{"compound": "NiSn3Pb", "space_group": "C222_1", "method": "r2SCAN", "mass density [g/cc]": 8.381, "average distance from each atom to its closest neighbor [angstrom]": 2.712, "lattice parameter a [angstrom]": 6.288, "b [angstrom]": 12.46, "lattice constant c [angstrom]": 6.292, "mean nearest-neighbour (NN) distance of tin for a coordination number of 8 [angstrom]": 3.024}
{"compound": "Ti2TaAu", "space_group": "Ama2", "method": "r2SCAN", "mass density [g/cc]": 11.71, "average distance from each atom to its closest neighbor [angstrom]": 2.626, "lattice parameter a [angstrom]": 5.102, "b [angstrom]": 7.266, "lattice constant c [angstrom]": 7.246, "average distance from the Ta site to its 14 nearest neighbors [angstrom]": 2.976}
{"compound": "MgNb2O5", "space_group": "Cmcm", "method": "r2SCAN", "mass density [g/cc]": 4.847, "average distance from each atom to its closest neighbor [angstrom]": 1.965, "lattice parameter a [angstrom]": 3.730, "b [angstrom]": 10.87, "lattice constant c [angstrom]": 9.806, "average distance from the Nb site to its 6 nearest neighbors [angstrom]": 2.124}
{"compound": "MgBeZn2Se4", "space_group": "P3m1", "method": "r2SCAN", "mass density [g/cc]": 4.482, "average distance from each atom to its closest neighbor [angstrom]": 2.388, "lattice parameter a [angstrom]": 3.957, "lattice constant c [angstrom]": 13.12, "average distance from the Se site to its 4 nearest neighbors [angstrom]": 2.437}
{"compound": "MnAl2", "space_group": "P6/mmm", "method": "r2SCAN", "remark": "not the ground state", "mass density [g/cc]": 4.003, "average distance from each atom to its closest neighbor [angstrom]": 2.592, "lattice parameter a [angstrom]": 4.373, "lattice constant c [angstrom]": 2.727, "average distance from the Mn site to its 14 nearest neighbors [angstrom]": 2.849}
{"compound": "Mg5Au3", "space_group": "Cmmm", "method": "r2SCAN", "mass density [g/cc]": 8.087, "average distance from each atom to its closest neighbor [angstrom]": 2.797}
{"compound": "LuY2N3", "space_group": "Imm2", "method": "HSE06", "mass density [g/cc]": 6.177, "average distance from each atom to its closest neighbor [angstrom]": 2.238, "lattice parameter a [angstrom]": 3.685, "b [angstrom]": 11.06, "lattice constant c [angstrom]": 5.210, "average distance from the Y site to its 4 nearest neighbors [angstrom]": 2.271}
{"compound": "YAl", "space_group": "Cmcm", "method": "PBEsol", "mass density [g/cc]": 4.037, "average distance from each atom to its closest neighbor [angstrom]": 2.883, "lattice parameter a [angstrom]": 3.733, "b [angstrom]": 11.56, "lattice constant c [angstrom]": 4.416, "average distance from the Al site to its 2 nearest neighbors [angstrom]": 2.707, "experiment": "density 3.921 g/cm³ (X-ray density), a = 3.884, b = 11.522, c = 4.385 Å (on the paper's own axes)"}
{"compound": "Al3N2P", "space_group": "P3m1", "method": "r2SCAN", "mass density [g/cc]": 2.919, "average distance from each atom to its closest neighbor [angstrom]": 1.965, "lattice parameter a [angstrom]": 3.313, "lattice constant c [angstrom]": 8.373, "average distance from the P site to its 4 nearest neighbors [angstrom]": 2.247}
{"compound": "PbHg4Te5", "space_group": "Imm2", "method": "HSE06", "mass density [g/cc]": 7.259, "average distance from each atom to its closest neighbor [angstrom]": 2.867, "lattice parameter a [angstrom]": 4.672, "b [angstrom]": 24.23, "lattice constant c [angstrom]": 6.659, "average distance from the Te site to its 4 nearest neighbors [angstrom]": 2.911}
{"compound": "Cu2TlGaSe4", "space_group": "I-42m", "method": "r2SCAN", "mass density [g/cc]": 6.286, "average distance from each atom to its closest neighbor [angstrom]": 2.454, "lattice parameter a [angstrom]": 5.792, "lattice constant c [angstrom]": 11.29, "average distance from the Tl site to its 4 nearest neighbors [angstrom]": 2.712}
{"compound": "Ca2Sn3PbTe6", "space_group": "C2", "method": "HSE06", "mass density [g/cc]": 5.922, "average distance from each atom to its closest neighbor [angstrom]": 3.180, "lattice parameter a [angstrom]": 7.837, "b [angstrom]": 13.63, "lattice constant c [angstrom]": 7.837, "lattice angle β of the conventional cell [deg]": 109.3}